Simulation summary

Pd₂CaPSb (No. 107) by PBEsol (remark: without LO-TO splitting) -> maximum zone-center phonon frequency (no LO-TO splitting) 308 1/cm
SrV2O6 (C2/m) by r2SCAN+D3(BJ) -> calculated minimum direct energy gap 2.933 eV
AgSeF₆ (No. 225) by PBEsol -> average volume per atom 17.7 Å^3/atom
Na₄H₂O₂BrCl (No. 6), -3% strain along [010], no Poisson relaxation by CAM-B3LYP -> calculated band gap E_g 7.65 eV
PtSrGe₃ (No. 107) by optB88-vdW -> enthalpy of formation -0.61 eV/atom
B20 CoSi (P213), +3% uniaxial strain along [111] by vdW-DF2 (remark: without LO-TO splitting) -> maximum zone-center phonon frequency (no LO-TO splitting) 388 1/cm; vs experiment: unstrained CoSi (B20 cubic, P213): highest zone-centre phonon = 423.4 cm⁻¹ (single crystal, 40 K, inelastic neutron scattering)
MnPt2 (Immm) by optB86b-vdW (remark: not the ground state) -> calculated band gap E_g 0.00 eV
W₂PbBaO₈ (No. 119) by LDA (remark: doubtful: it includes the strain energy of another functional's geometry) -> enthalpy of formation -2.51 eV/atom
BiPb₄Au₄Sb₃ (No. 215) by PBEsol (remark: doubtful) -> electronic DOS in a window of about ±0.4 eV centered on the Fermi energy 0.334 states/eV per atom
zinc-blende SiGe, biaxial ε_∥ = +1%, (111) plane by HSE06 -> calculated band gap E_g 1.08 eV; vs experiment: Si0.5Ge0.5 (alloy, amorphous): optical gap = 1.43 eV (film, hydrogenated a-Si,Ge:H, about 50 at.% Ge, magnetron sputtered, Tauc plot)
HgCd₂MgTe₄ (No. 156) by PET-MAD-S 1.6+D3(BJ) (machine-learned potential) (remark: without LO-TO splitting) -> maximum zone-center phonon frequency (no LO-TO splitting) 271 1/cm
GaPt₂Sc (No. 119) by MACE-MPA-0 (machine-learned potential) -> stiffness matrix element C44 30.11 GPa, ν_VRH 0.418, polycrystalline longitudinal elastic wave velocity v_l 3.921 km s⁻¹, transverse wave speed c_T in a polycrystalline solid 1.471 km s⁻¹, elastic Debye temperature θ_D 195.8 K
L10 IrTa by PET-OMat-S (machine-learned potential) -> bulk elastic modulus 261 GPa
MgH4O2Br2 (C2/m) by SevenNet-l3i5 (machine-learned potential) -> average volume per atom 16.3 Å^3/atom
AgCuSn (Amm2) by PET-OMat-S (machine-learned potential) -> average volume per atom 19.0 Å^3/atom
Si₅GeSn₄ (No. 119), at 8 GPa by PBEsol (remark: doubtful: the gap is so narrow that the bands may be crossed or inverted) -> calculated minimum direct energy gap 0.075 eV
Sn₂YZn (No. 123) by r2SCAN-L -> electronic DOS in a window of about ±0.2 eV centered on the Fermi energy 0.473 states/eV per atom, ⟨v_F⟩ 6.891 10⁵ m/s
Mg₂Cd₂SeTe₃ (No. 160) by PBEsol -> lowest ω_opt(Γ) (< 0 if imaginary) 24.72 1/cm
Gd₅AsSb₄ (No. 139) by PBEsol -> average volume per atom 28.4 Å^3/atom
Al₃GaSbAs₃ (No. 25) by r2SCAN -> calculated band gap E_g 1.10 eV
GaInAu₂Te₄ (No. 121) by HISS (remark: doubtful: the gap is so narrow that the bands may be inverted) -> conduction-band effective mass 0.03 m_0
AlRbPH (No. 186), +3% (0001) biaxial strain, out-of-plane dimension fixed by PET-OMAD-S (machine-learned potential) -> lowest ω_opt(Γ) (< 0 if imaginary) 57.13 1/cm
Ag₅ScSr (No. 119) by PBEsol -> electronic DOS in a window of about ±0.2 eV centered on the Fermi energy 0.551 states/eV per atom, arithmetic mean of the Voigt and Reuss shear moduli 24.09 GPa, E_Hill 65.27 GPa, stiffness matrix element C11 114.7 GPa, stiffness matrix element C12 65.93 GPa, stiffness matrix element C13 44.58 GPa
GaScMgS₄ (No. 74) by HSE06 -> calculated band gap E_g 1.40 eV
PbPd₂Mn (No. 225) by HSE06 -> stiffness matrix element C44 52.51 GPa, maximum local spin moment 4.565 μ_B, ν_VRH 0.374, polycrystalline longitudinal elastic wave velocity v_l 3.662 km s⁻¹, transverse wave speed c_T in a polycrystalline solid 1.644 km s⁻¹, elastic Debye temperature θ_D 212.8 K
LiIrSe2 (P-3m1) by LDA -> conduction-band effective mass 0.29 m_0
TiRb₂BrCl₅ (No. 107) by r2SCAN -> average volume per atom 28.8 Å^3/atom
geikielite (magnesium titanate) by PET-OMAD-S (machine-learned potential) -> bulk elastic modulus 168 GPa; vs experiment: bulk modulus = 161 GPa (single crystal, high-pressure single-crystal X-ray diffraction)
Mo4S2Se5Te (P3m1) by r2SCAN+rVV10 -> calculated band gap E_g 0.00 eV
Rh₂Ti (No. 65) by HSE06 -> electronic DOS in a window of about ±0.2 eV centered on the Fermi energy 0.452 states/eV per atom
TiNb2Mo3 (Cmm2), +2.4% biaxial strain in the (100) plane by vdW-DF2 -> calculated band gap E_g 0.00 eV
Al₂In₃N₂P₃ (No. 160) by r2SCAN -> lattice parameter a 3.791 Å, unit-cell edge length c 46.46 Å, theoretical density 4.473 g/cm^3, mean distance to the closest neighbouring atom 2.215 Å, shortest Al nearest-neighbour distance 1.870 Å, longest Al–X distance (X = first-shell neighbor) 2.347 Å